Compound	Symmetry	Case	Theory	Volume [Å³/atom]	expt.
cobalt nickel silicide (CoNi4Si10)	R-3m	ε_[0001] = -3%, uniaxial	GFN1-xTB (tight binding)	14.5	-
InNaO	P4/mmm	-	DFT (PBEsol)	16.6	-
bcc calcium	-	-	PET-OMat-S (machine-learned potential)	42.0	Ca (Fm-3m): volume = 43.63 Å³/atom (299 K, diffraction)
GaAlNAs	P3m1	-	revPBE	17.7	-
cinnabar-type mercury telluride	-	under 1 GPa pressure	DFT (r2SCAN)	31.1	HgTe (F-43m) at ambient pressure: volume = 33.50 Å³/atom (diffraction)
B2 MgPd	-	-	DFT (PBEsol)	15.6	volume = 15.78 Å³/atom (diffraction)
t-tellurium	-	-0.5% biaxial strain parallel to (0001)	DFT (PBEsol)	31.6	unstrained Te (P3121): volume = 33.99 Å³/atom (diffraction)
dysprosium cobalt phosphide (Dy2Co12P7)	P-6	-	DFT (PBE)	12.0	-
ordered PtS0.5Se1.5	C2/m	-	PBE+D3(BJ)	19.3	-
Ga3P2As	I-4m2	-	GFN1-xTB (tight binding)	23.0	-
magnesium cobalt copper carbide (Mg2Co3Cu3C2)	P-4m2	-	DFT (r2SCAN)	11.2	-
WSiC2	Pmn21	+0.75% biaxial strain in the (010) plane	PET-OMAD-S (machine-learned potential)	11.6	-
titanium tungsten tantalum carbide (TiWTaC3)	P3m1	-1.5% biaxial strain parallel to (0001)	DFT (PBEsol)	10.2	-
Sr2CoMnO5	P4/mmm	-1.2% uniaxial strain along [001]	MACE-MPA-0 (machine-learned potential)	13.0	-
In4P2AsSb	P-4m2	-	DFT (r2SCAN)	28.6	-
rhombohedral B13N2	-	under 4 GPa pressure	DFT (r2SCAN)	7.1	B13N2 (R-3m) at ambient pressure: volume = 7.00 Å³/atom (297 K, diffraction)
magnesium iron vanadium oxide (Mg2FeVO6)	P4/mmm	-	DFT (PBEsol)	10.0	-
InAl3O6	R3	-	DFT-LDA	9.3	-
CuCrO2	C2/m	-	DFT (r2SCAN)	10.9	CuCrO2 (R-3m): volume = 10.91 Å³/atom (diffraction)
ZnO	P4/nmm	-	PBEsol+D3	12.1	ZnO (P63mc): volume = 11.90 Å³/atom (298 K, diffraction)
K2NaAsCl6	Fm-3m	-	r2SCAN+D3(BJ)	26.6	-
intermetallic RuRhCo2	C2/m	-	PET-OMat-S (machine-learned potential)	12.5	-
potassium aluminum molybdate	P-3m1	under 1.5 GPa pressure	DFT (PBEsol)	15.1	-
zinc-blende CdTe	F-43m	+1.2% uniaxial strain along [001]	Stillinger-Weber (force field)	34.6	unstrained CdTe (F-43m): volume = 34.01 Å³/atom (diffraction)
AuCu3-type YIn3	Pm-3m	-	vdW-DF-cx	24.2	volume = 24.33 Å³/atom (diffraction)
ordered Hf0.5Zr0.5O2	P21	+1.6% biaxial strain parallel to (100)	PET-OMAD-S (machine-learned potential)	11.7	-
Ca2MnSi2O7	P-421m	-	PBE+U	13.7	-
Pt2Si	P-62m	-	r2SCAN+SOC	14.5	Pt2Si (I4/mmm): volume = 15.49 Å³/atom (diffraction)
NiAs-type SnCu	-	under 3 GPa pressure	SevenNet-0 (machine-learned potential)	18.7	SnCu (P63/mmc) at ambient pressure: volume = 19.33 Å³/atom (diffraction)
hafnium titanium oxide (Hf2TiO6)	I4/mmm	under 8 GPa pressure	PET-OMat-S+D3(BJ) (machine-learned potential)	10.0	-
ordered Mg0.5Zn0.5Te	P-4m2	+1% biaxial strain parallel to (001)	DFT (PBEsol)	30.9	-
ordered ZnS0.875Se0.125	P3m1	ε_[0001] = +3%, uniaxial	DFT-LDA	19.2	-